Computed values

| crystal | symmetry | system | experiment | method | remark | result |
|---|---|---|---|---|---|---|
| CdPb3Se3Te | R3m | - | - | PBEsol | - | Debye temperature (elastic) 123.6 K |
| SrCaSb | I4/mmm | at 4 GPa | - | LDA+SOC | - | softest optical mode frequency at q = 0 (negative if unstable) 67.08 cm^-1 |
| Ca₂RhSi | Amm2, no. 38 | - | - | LAK | - | average volume per atom 24.6 Å³ per atom |
| GeLiOsV | F4̄3m, no. 216 | - | - | HSE06 | - | CBM effective mass 0.54 m_0 |
| O₃TiZn | Cmc2₁, no. 36 | - | O3TiZn (R-3): band gap = 3.06 eV | LDA | - | calculated E_gap 2.40 eV |
| Cd₄MgS₅ | I4̄, no. 82 | - | - | HSE06 | doubtful: it includes the strain energy of another functional's geometry | formation energy -0.90 eV per atom |
| AlZr₂ | I4/mcm, no. 140 | - | - | RPA@r2SCAN | - | formation energy -0.34 eV per atom |
| Li3RhO4 | Cmmm | - | - | TASK | - | magnetic moment per atom 0.00 μB per atom |
| Al₄GaN₃Sb₂ | C2, no. 5 | - | - | r²SCAN | - | formation energy -0.54 eV per atom |
| GeSi₇ | P4̄m2, no. 115 | - | - | LDA | - | average volume per atom 20.0 Å³ per atom |
| HfSe₂Te₂W | P6̄m2, no. 187 | - | - | HSE06 | doubtful: it includes the strain energy of another functional's geometry | formation energy -0.53 eV per atom |
| KYSe2 | R-3m | - | - | PBEsol | without LO-TO splitting | highest Γ-point phonon frequency 211 cm^-1 |
| Ru4Al3Ga | Im-3m | - | - | r²SCAN | - | D_calc 8.651 g/cm^3; nearest-neighbor distance averaged over all atoms 2.586 Å; cell length a 5.973 Å; mean interatomic distance between aluminum and its 8 nearest neighbouring atoms 2.586 Å; mean interatomic distance between gallium and its 8 nearest neighbouring atoms 2.586 Å |
| AlAuCuZn | F4̄3m, no. 216 | - | - | r2SCAN+rVV10 | - | formation energy -0.21 eV per atom |
| LiS₈ | P1̄, no. 2 | at a pressure of 3 GPa | - | r2SCAN+D3(BJ) | - | softest optical mode frequency at q = 0 (negative if unstable) 44.61 cm^-1 |
| ZrNi2Si2 | I4/mmm | at 5 GPa | ZrNi2Si2 (I4/mmm) at ambient pressure: volume = 13.61 Å³/atom (diffraction) | LDA | - | average volume per atom 12.8 Å³ per atom |
| As₄Ga₆PSb | P3m1, no. 156 | - | - | PET-OMat-S (machine-learned potential) | without LO-TO splitting | highest Γ-point phonon frequency 329 cm^-1 |
| Pb₄Se₂SnTe₃ | R3m, no. 160 | - | - | PET-MAD-S 1.6 (machine-learned potential) | - | bulk modulus B 41 GPa |
| InGa2Al2As5 | Imm2 | - | - | PET-OMAD-S (machine-learned potential) | - | modulus of rigidity (Hill average) 33.11 GPa; E_Hill 84.26 GPa; ν (Hill average) 0.272; empirically estimated Vickers hardness 5.000 GPa; longitudinal sound speed in the polycrystalline material 4.714 km/s; aggregate shear-wave velocity V_S 2.636 km/s |
| chalcopyrite As₂GeZn | I4̄2d, no. 122 | - | volume = 22.40 Å³/atom (diffraction) | SevenNet-0 (machine-learned potential) | - | average volume per atom 23.5 Å³ per atom |
| BaH₆OsSr | F4̄3m, no. 216 | - | - | HSE06 | - | CBM effective mass 0.97 m_0 |
| GaRhRuZr | F4̄3m, no. 216 | under +2.25% shear between [110] and [001] | - | SevenNet-l3i5 (machine-learned potential) | - | E_strain 1.274 meV atom⁻¹; σ_shear 1.151 GPa |
| Ti3NbC2N2 | P4mm | - | - | r²SCAN | doubtful | ab-plane electron-phonon resistivity at 300 K 23.42 uOhm cm; 300 K lattice-scattering resistivity along c 46.87 uOhm cm; electron-phonon mass enhancement parameter λ 0.814 |
| BaO₂Sc₂ | I4/mmm, no. 139 | - | - | r²SCAN | - | D_calc 3.506 g/cm^3; nearest-neighbor distance averaged over all atoms 2.433 Å; cell length a 3.826 Å; c-axis length 16.78 Å; mean bond length between the Sc site and its 4 nearest neighbours 2.085 Å |